DFT results

CaPb3F8 (Pm-3m) by PBEsol -> shear modulus (Hill average) 27.35 GPa, Young's modulus (Hill average) 73.54 GPa, highest zone-centre vibration of the computed cell 346.1 cm⁻¹, energy of mixing from CaF2 and PbF2 in the Fm-3m structure 11.78 meV/atom, Poisson's ratio (Hill average) 0.344, longitudinal speed of sound in a polycrystal 4.058 km/s
MgCu2SiSeTe3 (Cm), +2.25% biaxial strain in the (001) plane by HISS (remark: without LO-TO splitting) -> highest zone-center phonon 394 cm-1
trigonal Ti3Mo2Si3C8 (P3m1, No. 156) by PBEsol -> volume 11.8 Å³/atom
RbInO2 (R3m) by r2SCAN -> theoretical band gap 2.80 eV
trigonal Lu3C2 (P-3m1, No. 164) by LDA -> formation energy -0.38 eV/atom
orthorhombic Zr2Mo2C3Si (Imm2, No. 44) by r2SCAN -> density of states within about 0.2 eV of the Fermi level 0.519 states/eV per atom
rhombohedral CdHg2Cu2Te5 (R3m, No. 160) by PBEsol -> formation energy -0.07 eV/atom
tetragonal Ir2PdGa3 (P4/mmm, No. 123), sheared by +3% between the [100] and [001] axes by HSE06 -> theoretical band gap 0.00 eV
orthorhombic Sc2HfN3 (Immm, No. 71) by PBEsol -> longitudinal speed of sound in a polycrystal 7.910 km/s, transverse speed of sound in a polycrystal 4.878 km/s, elastic Debye temperature 716.4 K
rhombohedral CaIn2PbCl6 (R3, No. 146) by LDA -> mean electronic relative permittivity 3.836, long-wavelength refractive index (mean over directions) 1.958, birefringence (extraordinary less ordinary index) -0.036
tetragonal BaAg2Si2 (I4/mmm, No. 139) by WC -> density of states within about 0.2 eV of the Fermi level 0.370 states/eV per atom
monoclinic GaAlInB2N5 (Cm, No. 8) by PBEsol -> mean electronic relative permittivity 5.960, long-wavelength refractive index (mean over directions) 2.441
trigonal Ce2N2S (P-3m1, No. 164) by WC -> theoretical band gap 0.90 eV
chalcopyrite silver aluminium diselenide (I-42d, No. 122), uniaxial strain ε = -1% along [100] by r2SCAN -> volume 24.6 Å³/atom [expt.: unstrained AgAlSe2 (I-42d): volume 23.83 Å³/atom (diffraction)]
tetragonal MgLa2Y (P4mm, No. 99), under biaxial strain of +0.8% in the (001) plane by LDA -> volume 29.5 Å³/atom
Ba2PdPtGe6 (Amm2) by MACE-MPA-0 (machine-learned potential) -> shear modulus (Hill average) 32.20 GPa, Young's modulus (Hill average) 83.55 GPa, Poisson's ratio (Hill average) 0.297, longitudinal speed of sound in a polycrystal 3.855 km/s, transverse speed of sound in a polycrystal 2.070 km/s, elastic Debye temperature 244.3 K
RuB (P-6m2), +3.6% biaxial strain in the (11-20) plane by optB88-vdW -> density of states within about 0.2 eV of the Fermi level 0.313 states/eV per atom, mean Fermi velocity 5.938 10⁵ m/s, energy relative to the unstrained cell 50.79 meV/atom, mean in-plane stress, positive in tension 21.09 GPa
tetragonal Sc3Ru2Al (P4/mmm, No. 123) by SG4 -> bulk modulus 121 GPa
HgMg3Te3Se (R3m) by LDA (remark: doubtful) -> mean electronic relative permittivity 7.259, long-wavelength refractive index (mean over directions) 2.694
monoclinic CaClI (C2/m, No. 12) by SevenNet-l3i5+D3(BJ) (machine-learned potential) -> lowest optical phonon at the zone centre (negative if imaginary) 37.05 cm⁻¹
tetragonal ordered GaAs0.5P0.25Sb0.25 (I-4, No. 82) by GFN1-xTB (tight binding) -> volume 24.7 Å³/atom
tetragonal ordered KNa0.5Li0.5S (P-4m2, No. 115) by PBEsol -> lattice constant a 4.425 Å, lattice constant c 7.156 Å, density 2.041 g/cm³, mean distance to the nearest neighbour 2.837 Å
cubic monocalcium silicate perovskite, under biaxial strain of +4.5% in the (110) plane by r2SCAN -> energy relative to the unstrained cell 59.09 meV/atom, mean in-plane stress, positive in tension 21.30 GPa
Nb3IrNi2 (P4/mmm) by PET-OMat-S (machine-learned potential) -> formation energy -0.24 eV/atom
BaPdO3 (P63/mmc) by PBE0 -> theoretical smallest direct gap 4.172 eV
tetragonal ordered CdGe0.5Si0.5N2 (I-4, No. 82) by evGW0@r2SCAN -> theoretical band gap 2.60 eV
orthorhombic MgZn2O3 (Cmc2_1, No. 36) by SevenNet-l3i5 (machine-learned potential) -> formation energy -1.84 eV/atom
Rb2GaF5 (P4/mmm), on the lattice of K2GaF5 by r2SCAN+SOC -> theoretical band gap 6.91 eV
cubic Cr6AlGe (Pm-3, No. 200) by MACE-MPA-0 (machine-learned potential) -> formation energy -0.10 eV/atom
SrMgZrPt2 (I-4m2) by MACE-MPA-0 (machine-learned potential) -> formation energy -0.81 eV/atom
cubic La6LuScO2 (Fm-3m, No. 225) by HISS+SOC -> volume 27.7 Å³/atom
scheelite-type scandium orthovanadate (I4_1/a, No. 88) by r2SCAN+D3(BJ) (remark: without LO-TO splitting) -> highest zone-center phonon 844 cm-1 [expt.: highest zone-centre phonon 826.1 cm⁻¹ (powder, Raman)]